Computed values

* Sn2MnSe3S3 (Cm), (001) in-plane biaxial strain of +1.5%: rVV10 magnetic moment 0.33 Bohr magnetons per atom
* TaV2C2 (R-3m), +1.6% biaxial strain in the (11-20) plane: r2SCAN cell volume per atom 11.4 Å³/atom
* CoCu (Pm-3m): LDA (remark: doubtful: it includes the strain energy of another functional's geometry) formation energy 0.29 eV atom⁻¹
* Fe2NiSn (P4/mmm): HISS density of electronic states g(E) within roughly 0.2 eV on either side of the Fermi level 0.267 states/eV per atom, spin polarization near the Fermi level -17.53 %, maximum local spin moment 3.278 μB
* YMn2Ga2 (P4/nmm): PBEsol formation energy -0.17 eV atom⁻¹
* ZrAgGe2 (P4/nmm): PET-MAD-S 1.6 (machine-learned potential) G_VRH 55.92 GPa, Young's modulus E in the Hill approximation 144.3 GPa, elastic stiffness coefficient c11 186.7 GPa, elastic stiffness coefficient c12 103.2 GPa, elastic stiffness coefficient c13 76.50 GPa, elastic stiffness coefficient c33 157.6 GPa
* Nb3SnTe6 (P6_322): BEEF-vdW cell volume per atom 30.0 Å³/atom
* Sc3InAlN5 (R3m), (10-10) in-plane biaxial strain of -1.5%: PET-MAD-S 1.6 (machine-learned potential) E_strained − E_unstrained 7.170 meV atom⁻¹, mean in-plane stress (negative in compression) -7.232 GPa
* Ag8Ge (I4/mmm): HSE06 density of electronic states g(E) within roughly 0.2 eV on either side of the Fermi level 0.204 states/eV per atom
* Sc7BiO4Te8 (I4mm): SevenNet-l3i5 (machine-learned potential) formation energy -1.66 eV atom⁻¹
* eta-TiNi3: BEEF-vdW density of electronic states g(E) within roughly 0.4 eV on either side of the Fermi level 0.348 states/eV per atom
* MoIr3 (P6_3/mmc), uniaxial [1-100] strain of +1.5%: PET-OMAD-S (machine-learned potential) cell volume per atom 14.3 Å³/atom; vs experiment: unstrained MoIr3 (P63/mmc): volume 14.29 Å³/atom (diffraction)
* MgPt4PdSb (P4/mmm): MACE-MPA-0 (machine-learned potential) (remark: without LO-TO splitting) ω_max(Γ) 252 cm-1
* CsNaOsO4 (I-4), uniaxial [001] strain of +1%: r2SCAN conduction-band effective mass 4.48 m0
* AlB2-type CrB2 (P6/mmm), +2% biaxial strain in the (0001) plane: PBEsol magnetic moment 0.10 Bohr magnetons per atom
* Mg7In (P-6m2): PBEsol+D3 density of electronic states g(E) within roughly 0.2 eV on either side of the Fermi level 0.409 states/eV per atom
* MnFeCo20Pt2 (Amm2): BEEF-vdW magnetic moment 1.57 Bohr magnetons per atom
* Ta3V3In2 (I4mm): PBEsol (remark: without LO-TO splitting) ω_max(Γ) 253 cm-1
* FeNiHf2O6 (R3): SCAN+rVV10 magnetic moment 0.60 Bohr magnetons per atom
* SnZrO3 (Amm2): HSE06+BSE refractive index at λ = 589 nm from the Bethe–Salpeter equation 2.609
* BaPdP2 (Cmcm): vdW-DF-cx density of electronic states g(E) within roughly 0.2 eV on either side of the Fermi level 0.357 states/eV per atom
* ZrNi2SiGe (I4mm): TM density of electronic states g(E) within roughly 0.4 eV on either side of the Fermi level 0.629 states/eV per atom
* BaPtO3 (P6_3/mmc), keeping the BaNiO3 lattice: r2SCAN computed smallest valence-to-conduction band gap at the same k-point 0.463 eV
* Sn2PtSe6 (C2/m): LDA (remark: doubtful: it includes the strain energy of another functional's geometry) formation energy -0.37 eV atom⁻¹